Simulation summary

hcp lutetium
functional: r2SCAN
volume: 29.2 Å³/atom
observed: volume = 29.69 Å³/atom (diffraction)

Co1 Ga2 Sc4 Zn1 [R-3m, No. 166]
functional: SevenNet-0 (machine-learned potential)
E_f: -0.52 eV/atom